Calculated properties

Crystal	Space group	Case	Theory	Remark	Result	lab value
m-O₂Zr	-	-	HSE06@PBE	-	theoretical band gap E_g 5.57 eV	band gap 5.5 eV
Ga₂InP₃	R3, No. 146	P = 4.5 GPa	revPBE	-	electron effective mass m* 0.13 m_0	-
Hf3V3Al6C10	P-3m1	-	DFT-PBEsol	-	V/N 10.9 Å³/atom	-
GeSi₅W₃	Fmm2, No. 42	+3% (001) biaxial strain	DFT-PBEsol	doubtful: the average over energy may be far from the value at the Fermi level itself, and can even change the other way	near-Fermi-level density of states (DOS, window half-width ≈ 0.2 eV) 0.098 states/eV per atom	-
Chevrel-phase Mo₆NaSe₈	-	+1% (101̄0) biaxial strain	GFN1-xTB (tight binding)	-	V/N 20.4 Å³/atom	unstrained Mo6NaSe8 (R-3): volume 20.66 Å³/atom (300 K, diffraction)
CsCl-type CsI	Pm3̄m, No. 221	P = 4 GPa	DFT-PBE	doubtful: the pseudopotential, basis or grid may have caused an error	theoretical band gap E_g 4.53 eV	CsI (Pm-3m) at ambient pressure: band gap 6.37 eV
SnGe2Si3N8	Pm	+3.6% biaxial strain in the (001) plane, other dimensions held	PET-OMAD-S (machine-learned potential)	-	elastic strain energy 33.28 meV atom⁻¹; average in-plane normal stress (+ tensile, − compressive) 12.15 GPa	-
marcasite-type FeSe₂	-	-	MS2	-	theoretical minimum vertical band gap 1.366 eV	-